the lanthanum cobalt nickel boride LaCo2NiB2 [Cmmm] was studied in r2SCAN, where its resistivity at 300 K equals 17.1 μΩ cm.

the potassium copper selenide KCu8Se2 [Cmmm] was studied in PBEsol, where its resistivity at 300 K equals 24.8 μΩ cm.

Within PBEsol, Ni2PtGa3 [Cmmm] is found to have a resistivity at 300 K of 8.1 μΩ cm.

dihafnium sulfide (Hf2S) [P6_3/mmc] was studied in r2SCAN, where its resistivity at 300 K equals 44.0 μΩ cm.

ScNiSn intermetallic [F-43m] was studied in r2SCAN, where its resistivity at 300 K equals 38.2 μΩ cm.

Within PBEsol, half-Heusler MgCuBi is found to have a resistivity at 300 K of 14.6 μΩ cm.

Within PBEsol, MgPdBi [F-43m] is found to have a resistivity at 300 K of 10.3 μΩ cm.

B1 scandium monophosphide was studied in r2SCAN, where its resistivity at 300 K equals 15.6 μΩ cm.

Mg4HgIn intermetallic [P4/mmm] was studied in PBEsol, where its resistivity at 300 K equals 7.2 μΩ cm.

platinum cobalt oxide (CoPtO2) [R-3m] was studied in PBEsol, where its resistivity at 300 K equals 4.0 μΩ cm. Experiment gives CoPtO2 (R-3m) a resistivity of 1.82 μΩ cm (in the basal plane, 295 K, ion-beam-patterned bars).

Within PBEsol, Re2Zn [P63/mmc] is found to have a resistivity at 300 K of 15.9 μΩ cm.

Within PBEsol, delta-AuSn [P6_3/mmc] is found to have a resistivity at 300 K of 10.9 μΩ cm. Experimentally, it has a resistivity of 8 μΩ cm (298 K).

Li3Al2 intermetallic [R-3m] was studied in PBEsol, where its resistivity at 300 K equals 9.8 μΩ cm.

the lanthanum yttrium bromide LaYBr2 [P-3m1] was studied in PBEsol, where its resistivity at 300 K equals 25.6 μΩ cm.

LiMgIrAl intermetallic [R-3m] was studied in r2SCAN, where its resistivity at 300 K equals 9.1 μΩ cm.

Within r2SCAN, Zr2SiN [P6_3/mmc] is found to have a resistivity at 300 K of 28.0 μΩ cm.

LaNiAsN [P4/nmm] was studied in r2SCAN, where its resistivity at 300 K equals 43.9 μΩ cm.

Within r2SCAN, L12 ZrIr3 [Pm-3m] is found to have a resistivity at 300 K of 9.4 μΩ cm.

Within r2SCAN, tungsten monophosphide (WP) [P-6m2] is found to have a resistivity at 300 K of 10.3 μΩ cm. In experiments on WP (orthorhombic MnP-type (B31), Pnma), the resistivity is 40 μΩ cm (single crystal, 295 K, four-probe resistivity).

Within PBEsol, NaBa2Pt intermetallic [R-3m] is found to have a resistivity at 300 K of 39.9 μΩ cm.

the calcium ruthenium germanide CaRuGe [P4/nmm] was studied in PBEsol, where its resistivity at 300 K equals 54.4 μΩ cm.

Within r2SCAN, the niobium gallium germanide NbGaGe [Fdd2] is found to have a resistivity at 300 K of 20.6 μΩ cm.

LuCoIn5 intermetallic [P4/mmm] was studied in PBEsol, where its resistivity at 300 K equals 13.6 μΩ cm.

rhenium(VI) oxide (ReO3) [P6_322] was studied in r2SCAN, where its resistivity at 300 K equals 17.6 μΩ cm. Experimentally, ReO3 (Pm-3m) has a resistivity of 6.95 μΩ cm (300 K).

Within PBEsol, α-ThSi2-type lanthanum disilicide is found to have a resistivity at 300 K of 20.6 μΩ cm. In experiments on it, the resistivity is 236 μΩ cm (tetragonal).

Within r2SCAN, the potassium cobalt phosphide KCo2P2 [I4/mmm] is found to have a resistivity at 300 K of 17.7 μΩ cm.

the sodium tantalum tungsten boride NaTaWB6 [R3m] was studied in PBEsol, where its resistivity at 300 K equals 14.6 μΩ cm.

Within PBEsol, Ni7Cu2Be3Si2 [R-3m] is found to have a resistivity at 300 K of 16.5 μΩ cm.

MoAlB MAB phase was studied in r2SCAN, where its resistivity at 300 K equals 21.8 μΩ cm. Experimentally, it has a resistivity of 64 μΩ cm (single crystal, 300 K).

the rubidium rhodium phosphide RbRhP [P4/nmm] was studied in r2SCAN, where its resistivity at 300 K equals 23.8 μΩ cm.

the scandium rhodium palladium hydride ScRhPd2H2 [I4/mmm] was studied in r2SCAN, where its resistivity at 300 K equals 27.9 μΩ cm.

Within PBEsol, YZnGa [P-6m2] is found to have a resistivity at 300 K of 20.0 μΩ cm.